DFT results

| Formula | Symmetry | expt. | Theory | Cell volume per atom [Å³/atom] |
|---|---|---|---|---|
| LiMnO2 (lithium manganese dioxide) | P21/c | LiMnO2 (Pmmn): volume 9.24 Å³/atom (diffraction) | r2SCAN+U | 9 |
| Co9Pd | Amm2 | - | r²SCAN | 11 |
| TiGeMoO6 | P-421m | - | r2SCAN+U | 10 |
| In2SiSe5 | Pc | - | r2SCAN+rVV10 | 28 |
| CoWO3(SeO4) | P-1 | - | r2SCAN+U+rVV10 | 14 |
| Cu5MoO4 | P-1 | - | r²SCAN | 11 |
| LaBiZnO4 | P212121 | - | r2SCAN+rVV10 | 16 |
| ZnAu3GaSe4 | P21 | - | r2SCAN+rVV10 | 24 |
| CuZrO3 (copper zirconate) | P21 | - | r²SCAN | 11 |
| AlCO4 | P-1 | - | r2SCAN+rVV10 | 11 |
| Ti2In4Sn | P4/mbm | - | r²SCAN | 22 |
| La2NbO4 | Cm | - | r²SCAN | 16 |